| crystal | symmetry | case | method | remark | result | experiment |
|---|---|---|---|---|---|---|
| La3Al | Pm-3m, No. 221 | in the La3In lattice | PBEsol | - | density of states within about 0.2 eV of the Fermi level 1.360 states/eV per atom; mean Fermi velocity 3.168 10⁵ m/s; shear modulus (Hill average) 20.08 GPa; Young's modulus (Hill average) 50.77 GPa; elastic constant C11 55.71 GPa; elastic constant C12 26.05 GPa | - |
| Ni3SnBi | P-6m2, No. 187 | - | MACE-MPA-0 (machine-learned potential) | without LO-TO splitting | highest zone-center phonon frequency 227 cm⁻¹ | - |
| SnHfSi2O8 | Pm, No. 6 | - | TPSS | - | calculated smallest direct gap 2.518 eV | - |
| orthorhombic NiSi | Pnma, No. 62 | (001) plane strained biaxially by +3% | PET-OMat-S (machine-learned potential) | - | energy relative to the unstrained cell 15.18 meV/atom; mean in-plane stress, positive in tension 6.494 GPa | - |
| ordered Ga0.4Al0.6Sb0.8As0.2 | R3m, No. 160 | - | MACE-MPA-0 (machine-learned potential) | - | volume 28.7 Å³ per atom | - |
| PbBi5 | P-62m, No. 189 | P = 4.5 GPa | PBEsol | - | change in volume -6.451 % | - |
| MgZn2-type ScFe2 | - | NM calculation | AM05 | doubtful: it includes the strain energy of another functional's geometry | energy relative to the ferromagnetic start 91.10 meV per Fe atom | - |
| ordered In0.75Al0.25P | Cm, No. 8 | - | PBEsol | - | mean electron effective mass 0.09 electron masses | - |
| ordered Mg0.5Zn0.5O | P3m1, No. 156 | - | PBE | - | calculated smallest direct gap 1.902 eV | Mg0.5Zn0.5O (alloy, P63mc): band gap = 4.5 eV (film) |
| TaPF | P3m1, No. 156 | - | PBE+D3(BJ) | - | lattice constant a 3.233 Å; density 7.847 g/cm³; mean distance to the nearest neighbour 2.323 Å | - |
| fluorite-type BaCl2 | - | uniaxial [001] strain of +0.75% | GW (G0W0 from PBE) | - | calculated smallest direct gap 7.794 eV | - |
| Fe3Co2Ni | P4/mmm, No. 123 | - | PBE | - | density of states within about 0.2 eV of the Fermi level 1.049 states/eV per atom; spin polarisation near the Fermi level -70.53 %; largest spin moment on one atom 2.806 μB | - |
| NiAs-type CrSb | P63/mmc, No. 194 | - | PBE | - | net magnetic moment 1.31 μB per atom | - |
| LaYGa2O6 | R32 | +1% uniaxial strain along [0001] | PBEsol | - | mean transverse strain -0.219 % | - |
| L10 FePt | - | - | WC | - | density of states within about 0.2 eV of the Fermi level 0.638 states/eV per atom; mean Fermi velocity 5.086 10⁵ m/s; spin polarisation near the Fermi level -36.25 %; largest spin moment on one atom 2.822 μB | ordered moment = 2.8 μB (for Fe, by neutron diffraction, on a bulk sample) |
| ordered GaP0.6As0.2Sb0.2 | Cm, No. 8 | - | GFN1-xTB (tight binding) | - | volume 24.0 Å³ per atom | - |